Calculated properties

| Compound | Symmetry | System | Theory | Remark | Average volume per atom [Å³/atom] | experimental value |
|---|---|---|---|---|---|---|
| CuGaPCl | I212121 | +2% biaxial strain in the (100) plane | PET-OMAD-S+D3(BJ) (machine-learned potential) | - | 19.7 | - |
| RuCo2PdSi8 | P4/mmm | - | MACE-MPA-0 (machine-learned potential) | - | 14.2 | - |
| RbCuTiN2 | P-4m2 | - | MACE-MPA-0 (machine-learned potential) | - | 17.1 | - |
| Ca2FeMoSb4 | P-4m2 | P = 6 GPa | PBE | - | 22.4 | - |
| InAl5As6 | P3m1 | - | rev-vdW-DF2 | - | 24.4 | - |
| MgCl2 | P42/mnm | - | PET-MAD-S 1.6+D3(BJ) (machine-learned potential) | - | 21.4 | MgCl2 (P-3m1): volume = 22.68 Å³/atom (diffraction) |
| Na4Cr4PAs3 | Pmm2 | +0.8% [001] uniaxial strain | PBEsol | - | 18.5 | - |
| CoPdPt | P3m1 | - | EAM (force field) | - | 13.6 | - |
| NiAuMg2 | P4/mmm | - | revPBE | - | 16.6 | - |
| W4S7Te | P3m1 | -3% uniaxial strain along [11-20] | PBE+D3(BJ) | - | 17.8 | - |
| SnSi7 | R3m | (0001)-plane biaxial strain: +2% | PET-OMAD-S (machine-learned potential) | - | 22.2 | - |
| gamma-TiAl | P4/mmm | (100)-plane biaxial strain: -1.2% | MACE-MPA-0 (machine-learned potential) | - | 15.9 | - |
| GeBiSb3S7 | P3m1 | - | LDA | - | 22.6 | - |
| SnSi11 | P-4m2 | +1% biaxial strain in the (001) plane | PET-OMat-S (machine-learned potential) | - | 21.8 | - |
| Ni2GeSi | Pmc21 | (010)-plane biaxial strain: +1% | PET-MAD-S 1.6 (machine-learned potential) | - | 12.7 | - |
| Mg3ZnO4 | R-3m | -1% [11-20] uniaxial strain | PBE+D3(BJ) | - | 9.4 | - |
| Pt3IrSi4 | Cm | -1.5% [001] uniaxial strain | PBEsol | - | 14.6 | - |
| Hf4Sn2SiGeO16 | P-4m2 | -3% uniaxial strain along [100] | PET-OMAD-S (machine-learned potential) | doubtful: the cells may differ in a second way, such as a distortion that only some of them made, so their differences needn't come from the stated change | 11.9 | - |
| LaYAl2O6 | I-42m | - | PBE | - | 10.8 | - |
| Pb7Ge3Sn4 | R3m | at 1.5 GPa | PBEsol | - | 33.9 | - |
| CsCl-type CoSi | Pm-3m | - | PBE | - | 10.8 | - |
| LaIn3 | Pm-3m | - | rSCAN | - | 27.0 | - |
| GaInO3 | R3c | (0001)-plane biaxial strain: +1.5% | WC | - | 11.4 | unstrained GaInO3 (P63/mmc): volume = 11.42 Å³/atom (diffraction) |
| Ir2PtPdSi4 | Pm | - | PET-MAD-S 1.6 (machine-learned potential) | - | 14.5 | - |